Simulation summary

InSbSe2 (R-3m, rhombohedral), (11-20) slab, 6.2 Å thick film
functional: DFT-LDA
calculated energy band gap: 0.00 eV

In3Al2N3As2 (Cm, monoclinic), neutral indium vacancy (site 2 of 3), simulation box of 30 atoms
functional: r2SCAN+SOC
density of electronic states g(E) within roughly 0.4 eV on either side of the Fermi level: 0.282 states/eV per atom

Cu2WO5 (C2/m, monoclinic), phosphorus at the oxygen position (4-fold site), 1 in every 20 substituted
functional: r2SCAN meta-GGA
substitution energy E_sub: 2.96 eV

HfSnSSe3 (Pm), sheet, 2 layers
functional: r2SCAN+D3(BJ)
cleaving energy: 0.32 J/m^2

GaAl3BAs5 (R3m, rhombohedral)
functional: r2SCAN meta-GGA
enthalpy of formation: -0.36 eV/atom

Sr3Ga2P4 (C2/c, monoclinic), germanium at the gallium position, 1 in every 8 substituted
functional: DFT (PBEsol)
substitution energy E_sub: 1.21 eV

LaAu6 (C2/c, monoclinic)
functional: r2SCAN meta-GGA
density of electronic states g(E) within roughly 0.4 eV on either side of the Fermi level: 0.350 states/eV per atom

Ru2RhAl3 (P4/mmm), (110) surface, 4.2 Å film
functional: DFT (PBEsol)
surface energy per unit area: 2.58 J/m^2

2H-tungsten diselenide (P63/mmc, hexagonal), cobalt at the tungsten position, 1 in every 8 substituted
functional: DD-RSH-CAM
total spin magnetic moment of the cell: 1 Bohr magnetons
maximum spin magnetic moment on a single atom: 2.452 Bohr magnetons

B2 ScZn
functional: r2SCAN meta-GGA
V/N: 18.5 Å3/atom
measured: volume 18.80 Å³/atom (diffraction)

ScNbB3 (Cmcm, orthorhombic), (001) slab, 9.3 Å thick film
functional: r2SCAN meta-GGA
average nearest-neighbor distance ⟨dNN⟩: 2.028 angstrom
slab thickness between the outermost nuclei: 8.148 angstrom
minimum distance between any two atoms: 1.715 angstrom

CaLa4Zn5 (P4/mmm), (110) surface, 5.2 Å film
functional: DFT (PBEsol)
surface energy per unit area: 0.90 J/m^2

B2 TiCo (Pm-3m, cubic), bismuth at the titanium position, 1 in every 16 substituted
functional: r2SCAN+rVV10
remark: doubtful: it includes the strain energy of another functional's geometry
substitution energy E_sub: 1.70 eV

Ga2AlN2P (Imm2, orthorhombic)
functional: DFT (PBEsol)
remark: without LO-TO splitting
top zone-centre optical mode: 648 cm^-1

TaCo2Al5 (I4/mmm, tetragonal), (100) slab, 3.9 Å thick film
functional: DFT (PBEsol)
surface energy per unit area: 2.33 J/m^2

SnSi4C5 (Cm), neutral Sn interstitial, 30-atom cell, from the pure elements
functional: r2SCAN meta-GGA
formation energy: 13.24 eV